Co3NiSi8 (Cmmm), at 4 GPa; DFT (PBE); lattice parameter a 7.550 Å; length of lattice vector b 10.66 Å; lattice parameter c 3.762 Å; calculated density 5.048 g/cm^3; mean NN distance 2.297 Å; shortest Ni–neighbor distance in the first coordination shell 2.324 Å
hexagonal-diamond Ge (No. 194), at 3 GPa; GFN1-xTB (tight binding) (remark: without LO-TO splitting); highest Γ-point phonon frequency 248 cm^-1; vs measured: Ge (4-layer polytype, P63/mmc) at ambient pressure: highest zone-centre phonon = 299 cm⁻¹ (powder, Raman)
MnBr2 (C2/m), on the lattice of MnCl2; rVV10; mean NN distance 2.623 Å; Br-site bond length averaged over the 3 nearest neighbours 2.626 Å
rock salt GeC (No. 225); DFT (r2SCAN); lattice parameter a 4.348 Å; calculated density 6.838 g/cm^3; mean NN distance 2.174 Å; shortest C–neighbor distance in the first coordination shell 2.174 Å; maximum first-shell bond length around carbon 2.174 Å